DFT results

rhombohedral CuAu$_{4}$Al$_{2}$ intermetallic (R$\bar{3}$m) / DFT-r2SCAN / absorption of a small sphere in water (400 to 700 nm): 18 μm²/μm³ / absorption of a small sphere in water (700 to 1350 nm): 1.6 μm²/μm³
RbCuMoCl6 (C2) / r2SCAN+U+rVV10 / energy of formation: -1.31 eV/atom
tetragonal CaFSbTe$_{2}$ (P4/nmm) / r2SCAN+rVV10 / energy of formation: -1.66 eV/atom
Sr2ZnGa3 (Cm) / DFT-r2SCAN / unscreened plasma energy of free electrons: 3.39 eV / least unscreened plasma energy over polarisations: 2.92 eV / lowest plasmon: 12.07 eV / sunlight absorbed by an opaque piece: 46 % / daylight through a 10 nm film: 16 % / width of hyperbolic range: 0.00 eV
ottemannite S$_{3}$Sn$_{2}$ / DFT-HSE06 / theoretical band gap: 1.24 eV; vs lab value: band gap 1.09 eV
rhombohedral LaTaN$_{2}$ (lanthanum tantalum nitride) (R$\bar{3}$m) / DFT-r2SCAN / nearest neighbours (Ta–N): 2.18 Å / nearest neighbours (La–N): 2.62 Å
monoclinic NbO$_{9}$Te$_{3}$ (Cc) / DFT-HSE06 / theoretical band gap: 1.43 eV
trigonal CeGeI$_{2}$La (P3m1) / r2SCAN+rVV10 / nearest neighbours (Ce–Ge): 3.05 Å / nearest neighbours (La–Ge): 3.07 Å / nearest neighbours (Ce–I): 3.27 Å / nearest neighbours (La–I): 3.30 Å
triclinic MnV$_{2}$O$_{4}$ (manganese vanadium oxide) (P1) / r2SCAN+U / volume: 11.1 Å³/atom; vs lab value: MnV2O4 (Fd-3m): volume 11.04 Å³/atom (diffraction)
orthorhombic VCrB (vanadium chromium boride) (Cmcm) / DFT-r2SCAN / mean interband ε2 from 800 to 2500 nm: 34
orthorhombic Zr$_{3}$C$_{2}$ (zirconium carbide) (Fddd) / DFT-r2SCAN / states at the Fermi level per eV per atom of its element (Zr 4d): 0.40 / states at the Fermi level per eV per atom of its element (C 2p): 0.065
Ti5Ta2Nb5 (C2/m) / DFT-r2SCAN / states at the Fermi level: 1.35 per eV per atom
Cs2 O2 Re1 S2 (C2/c, #15) / DFT-HSE06 / theoretical band gap: 1.69 eV
rhombohedral Ca$_{2}$Pd$_{7}$ intermetallic (R$\bar{3}$m) / DFT-r2SCAN / plasma frequency: 3.27 eV / rms Fermi velocity: 3.24 ×10⁵ m/s / resistivity times mean free path: 17.3 ×10⁻¹⁶ Ω m² / lowest plasma frequency: 3.04 eV / highest plasma frequency: 3.38 eV / resistivity times mean free path along best axis: 16.8 ×10⁻¹⁶ Ω m²
monoclinic B$_{6}$Ge$_{3}$O$_{17}$Rb$_{4}$ (Cc) / DFT-r2SCAN / bulk modulus: 43 GPa
cubic TiCuAuZn intermetallic (F$\bar{4}$3m) / DFT-r2SCAN / electrons per atom (filled shells, Ti 3d): 3.2 / band centre from the Fermi level (filled shells, Ti 3d): -1.95 eV / electrons per atom (filled shells, Cu 3d): 9.7 / band centre from the Fermi level (filled shells, Cu 3d): -3.12 eV / electrons per atom (filled shells, Au 5d): 9.6 / band centre from the Fermi level (filled shells, Au 5d): -5.58 eV
orthorhombic CrO$_{3}$ (chromium oxide) (Pmc2$_{1}$) / r2SCAN+rVV10 / volume: 13.4 Å³/atom; vs lab value: CrO3 (Ama2): volume 14.71 Å³/atom (diffraction)
hexagonal ordered Zr$_{2}$In$_{0.5}$Al$_{0.5}$N (P$\bar{6}$m2) / DFT-r2SCAN (remark: metallic, and in good metals electrons carry most of the heat) / bulk over shear modulus: 1.55 / longitudinal sound speed: 6.46 km/s / transverse sound speed: 3.80 km/s / mean sound speed: 4.21 km/s / Debye temperature: 488 K / minimum lattice thermal conductivity: 1.2 W/(m K)
orthorhombic Cr$_{2}$Ni$_{5}$Rh intermetallic (Immm) / DFT-r2SCAN / electrons per atom (filled shells, Cr 3d): 5.1 / band centre from the Fermi level (filled shells, Cr 3d): -2.22 eV / electrons per atom (filled shells, Ni 3d): 8.8 / band centre from the Fermi level (filled shells, Ni 3d): -2.15 eV / electrons per atom (filled shells, Rh 4d): 8.3 / band centre from the Fermi level (filled shells, Rh 4d): -3.34 eV
tetragonal CrPt$_{6}$Sb (chromium platinum antimonide) (P4/mmm) / DFT-r2SCAN / nearest neighbours (Cr–Pt): 2.77 Å / nearest neighbours (Pt–Pt): 2.77 Å / nearest neighbours (Pt–Sb): 2.80 Å
Pd6Ag5Bi (Cmmm) / DFT-r2SCAN / colour CIELAB (L*): 82 / colour CIELAB (a*): -1 / colour CIELAB (b*): 5 / colour CIELAB (C*): 5
orthorhombic La$_{2}$Cu$_{2}$Si$_{3}$ (lanthanum copper silicide) (Cmcm) / DFT-r2SCAN / field gradient Vzz (Cu): -1.45 ×10²¹ V/m² / field gradient's asymmetry (Cu): 0.18 / quadrupole coupling size (Cu): 7.70 MHz / highest NQR line (Cu): 3.87 MHz
Y5AlSe4 (I4/m) / DFT-r2SCAN / absorption of a small sphere in water (400 to 700 nm): 24 μm²/μm³ / absorption of a small sphere in water (700 to 1350 nm): 12 μm²/μm³
orthorhombic MnCu$_{3}$Au$_{4}$ intermetallic (Pmma) / DFT-r2SCAN / mean Bader basin volume (Mn): 10.5 Å³ / mean Bader basin volume (Cu): 11.3 Å³ / mean Bader basin volume (Au): 18.8 Å³
monoclinic CsKHfSe$_{3}$ (cesium potassium hafnium selenide) (C2/c) / r2SCAN+rVV10 / field gradient Vzz (Cs): -4.96 ×10²¹ V/m² / field gradient's asymmetry (Cs): 0.23 / quadrupole coupling size (Cs): 0.411 MHz / highest NQR line (Cs): 0.088 MHz / field gradient Vzz (K): 1.16 ×10²¹ V/m² / field gradient's asymmetry (K): 0.83
tetragonal GaLaNiRhSb (P4/nmm) / DFT-r2SCAN / field gradient Vzz (Ga): -2.42 ×10²¹ V/m² / field gradient's asymmetry (Ga): 0.00 / quadrupole coupling size (Ga): 10.0 MHz / highest NQR line (Ga): 5.01 MHz / field gradient Vzz (Sb): -3.00 ×10²¹ V/m² / field gradient's asymmetry (Sb): 0.00
orthorhombic Mg$_{6}$Ir$_{5}$In intermetallic (Cmmm) / DFT-r2SCAN / nearest neighbours (Mg–Ir): 2.61 Å / nearest neighbours (Mg–In): 2.80 Å
CrPt6Zn (P4/mmm) / r2SCAN with spin–orbit coupling / magnetic anisotropy constant: -1.11 MJ/m³ / magnetic anisotropy energy: -0.82 meV per magnetic atom
monoclinic ordered CeSn$_{0.75}$Si$_{0.25}$ (Pm) / DFT-r2SCAN / states at the Fermi level: 0.36 per eV per atom
Nb2V4C3P3 (C2/c) / DFT-r2SCAN / mean interband ε2 from 800 to 2500 nm: 36
orthorhombic Rb$_{3}$InSb$_{2}$ (rubidium indium antimonide) (Ibam) / r2SCAN+rVV10 / hole mass (along c): 1.2 m_e / hole mass (along a): 1.5 m_e / hole mass (along b): 7.1 m_e
hexagonal Mg$_{2}$Ni$_{3}$Sn intermetallic (P6$_{3}$/mmc) / DFT-r2SCAN / states at the Fermi level per eV per atom of its element (Ni 3d): 0.51 / states at the Fermi level per eV per atom of its element (Sn 5s): 0.053 / states at the Fermi level per eV per atom of its element (Sn 5p): 0.44